DFT results

[GGA-PBEsol] rock salt GaN: bulk modulus K = 232 GPa [measured: bulk modulus = 208 GPa (rock salt, high-pressure phase, bulk sample, high-pressure X-ray diffraction)]
[AM05] CdHg2Te3 in C2, No. 5 (remark: doubtful: it includes the strain energy of another functional's geometry): ΔH_f = -0.18 eV/atom
[PET-OMAD-S (machine-learned potential)] sphalerite ZnSe, -2.25% biaxial strain in the (110) plane: energy relative to the unstrained structure = 8.382 meV/atom, ⟨σ_∥⟩ (tension positive) = -2.687 GPa
[r²SCAN] BiTeCl, sheet: mean nearest-neighbour (NN) spacing = 2.702 Å, thickness d from the bottommost to the topmost atom = 4.398 Å, a = 4.086 Å, lattice constant b = 7.528 Å, average distance from the Bi site to its first coordination shell = 2.603 Å
[PET-OMat-S (machine-learned potential)] RbLiTa2O6 in Fm-3m, No. 225, at 7.5 GPa: mean atomic volume = 12.5 Å³ per atom
[LDA] Si5Ge3 in P-43m, No. 215, at 2 GPa (remark: without LO-TO splitting): highest optical phonon frequency at Γ = 489 cm^-1
[PET-OMat-S+D3(BJ) (machine-learned potential)] tetragonal PbTiO3 in P4mm, +1.6% uniaxial strain along [110]: mean atomic volume = 12.8 Å³ per atom [measured: unstrained PbTiO3 (P4mm): volume = 12.68 Å³/atom (298 K, diffraction)]
[AM05] K5Cl4I in R-3m, No. 166: calculated E_g (direct) = 3.721 eV
[GGA-PBEsol] MgPbO2 in Amm2, No. 38, -1.5% biaxial strain in the (010) plane: hole conductivity effective mass (directional harmonic mean) = 0.650 m_0, energy relative to the unstrained structure = 4.868 meV/atom, ⟨σ_∥⟩ (tension positive) = -3.451 GPa
[GGA-PBE] CuBiS2 in Pnma, No. 62, -1.5% uniaxial strain along [100]: a = 6.200 Å, lattice constant b = 3.961 Å, lattice constant c = 14.58 Å, crystal density = 6.246 g cm⁻³, mean nearest-neighbour (NN) spacing = 2.384 Å, minimum first-shell coordination distance d_min of Bi = 2.595 Å [measured: CuBiS2 (Pnma): a = 6.141, b = 3.919, c = 14.524 Å (powder X-ray diffraction with Si standard, on the paper's own axes); unstrained CuBiS2 (emplectite, Pnma): density = 6.38 g/cm³]
[GGA-PBEsol] Si3GeSn2 in Imm2, No. 44, +2% uniaxial strain along [010]: largest Si–ligand distance in the first coordination shell = 2.592 Å, average strain perpendicular to the loading direction = -0.473 %
[PET-OMAD-S (machine-learned potential)] Ge3Sn in P-4m2: ΔH_f = 0.04 eV/atom
[GGA-PBE] YHf2Nb in Pmm2, No. 25: mean density of states in a window of roughly ±0.2 eV centred on E_F = 1.025 states/eV per atom, mean magnitude of the group velocity on the Fermi surface = 2.647 10⁵ m/s
[PBE+D3(BJ)] In2Ga6Se5S3 in P3m1, No. 156: mean atomic volume = 24.6 Å³ per atom
[PBE+D3(BJ)] Sb4SeTe5 in P1, No. 1, -0.5% biaxial strain in the (010) plane (remark: doubtful: it relaxed to a cell whose proportions differ from the given one's by over 8%): mean atomic volume = 30.4 Å³ per atom
[rev-vdW-DF2] WS2, 2D sheet: valence band maximum below the vacuum level = 5.91 eV
[GGA-PBE] Sc2SeTe2, 2D sheet, -2.4% uniaxial strain in its plane, at right angles to a shortest lattice vector (remark: doubtful): effective mass of electrons = 0.50 m_0
[MACE-MPA-0 (machine-learned potential)] marcasite-type NiSb2, +2.4% biaxial strain in the (001) plane: mean atomic volume = 22.0 Å³ per atom [measured: unstrained NiSb2 (Pnnm): volume = 20.95 Å³/atom (diffraction)]
[MEAM (force field)] CoFe2 in Fmmm, No. 69: mean atomic volume = 11.5 Å³ per atom
[GGA-PBE] CrF3 in R-3c, +3.6% biaxial strain in the (0001) plane, other dimensions held: net magnetization = 0.75 μB per atom
[rev-vdW-DF2] NbMoTe4 in P-6m2, No. 187: ΔH_f = -0.34 eV/atom
[rigid-ion Morse (force field)] Sn3SiO8 in R-3, No. 148 (remark: without LO-TO splitting): highest optical phonon frequency at Γ = 826 cm^-1
[GW (G0W0@PBE)] AlB3N2As2 in Pmm2, at 6 GPa: calculated E_g (direct) = 0.820 eV
[vdW-DF2] CdAl2Bi2 in Cmmm: calculated band-gap energy = 0.00 eV